Computed values

Crystal	Space group	System	Theory	Remark	Result	expt.
germanium telluride	-	isolated sheet	PBEsol	-	lattice parameter a 4.168 Å; cell length b 4.215 Å; geometric thickness (center to center of the outermost atoms) 3.037 Å	-
ε-titanium monoxide	-	-	MACE-MPA-0 (machine-learned potential)	-	cell volume per atom 10.3 A^3/atom	TiO (Fm-3m): volume 9.89 Å³/atom (diffraction)
monoclinic RbTaO3	C2/m	N substituting for O (site 2 of 4), 8.33% N	PBEsol	-	lattice parameter a 9.655 Å; cell length b 8.535 Å; unit-cell parameter c 8.141 Å; mean distance between the dopant and its 2 nearest neighbours 2.019 Å; ΔV_atom/V_atom 0.966 %	-
ordered LiTa₀.₅Nb₀.₅O₃	R3	-	PBEsol	-	highest zone-center phonon frequency of the computed cell 891.9 1/cm; ΔH_mix relative to LiTaO₃ (R3c) and LiNbO₃ (R3c) 1.800 meV atom⁻¹	-
W₃Se₅S	-	isolated sheet	PBE	doubtful: it includes the strain energy of another functional's geometry	alloy formation energy referenced to the corresponding WSe₂ and WS₂ sheets -0.014 meV atom⁻¹	-
zinc metasilicate	Imm2	N_O (site 4 of 4), 8.33% N	PBEsol	-	total spin magnetic moment of the cell 1 Bohr magnetons; max. atomic spin moment m_s 0.453 Bohr magnetons	-
molybdenum sulfide selenide	Pm	isolated sheet, 1 layer	PBEsol	-	ionisation energy 5.54 eV	-
AuGa	Pnma	-	PBE	-	lattice parameter a 6.181 Å; cell length b 3.715 Å; unit-cell parameter c 6.455 Å; volumetric mass density 11.95 g/cm3; mean NN distance 2.649 Å; min. internuclear distance 2.649 Å	a = 6.267, b = 3.421, c = 6.397 Å (diffraction, on the paper's own axes)
HfZr3CN3	Pmmm	neutral N-on-C antisite, 32-atom cell	r2SCAN	-	density of electronic states g(E) within roughly 0.4 eV on either side of the Fermi level 0.293 states/eV per atom	-
Fe₅Co₂MnPtNi	Pm	-	r2SCAN	-	calculated bandgap 0.00 eV	-
ordered Sn₃Mg₀.₅Zn₀.₅O₄	P1	-	HSE06	doubtful: it includes the strain energy of another functional's geometry	ΔH_mix relative to Sn₃ZnO₄ (P-1) and Sn₃MgO₄ (P-1) -0.418 meV atom⁻¹	-
Mn₂FeCo₃P₃	Amm2	-	PBE	-	calculated bandgap 0.00 eV	-